Simulation summary

Cd4ZnSeTe4 (R3m) / SevenNet-l3i5 (machine-learned potential) / volume: 34 Å3/atom
SnTe (I41md) / DFT-LDA / volume: 31 Å3/atom; vs measured: SnTe (Fm-3m): volume = 31.45 Å³/atom (diffraction)
SnGe3S4 (Pmmm), at 0.5 GPa / SevenNet-l3i5 (machine-learned potential) / volume: 21 Å3/atom
AgCu2GaS4 (Pmn2_1), uniaxially strained by -1% along [001] / PET-OMAD-S (machine-learned potential) / volume: 19 Å3/atom
half-Heusler ScNiSb / BLYP / volume: 20 Å3/atom
ZrAl3-type Pd3In (I4/mmm), -1% biaxial strain in the (110) plane / PET-OMAD-S (machine-learned potential) / volume: 15 Å3/atom
ScNiC2 (P4/nmm) / PET-OMat-S (machine-learned potential) / volume: 10 Å3/atom
Se2S (P2_1), pressurized to 4 GPa / rev-vdW-DF2 / volume: 22 Å3/atom
TiPtNi2Ge2 (P4mm) / DFT (PBEsol) / volume: 14 Å3/atom
Ca7Bi3O2 (I4/mmm), biaxial ε∥ = +1.6%, (001) plane / HSEsol / volume: 25 Å3/atom
WTiSiC3 (P3m1) / DFT (PBEsol) / volume: 12 Å3/atom
Co3Al2Si (P4/mmm), ferromagnetic (100) planes stacked antiferromagnetically / r2SCAN meta-GGA / volume: 11 Å3/atom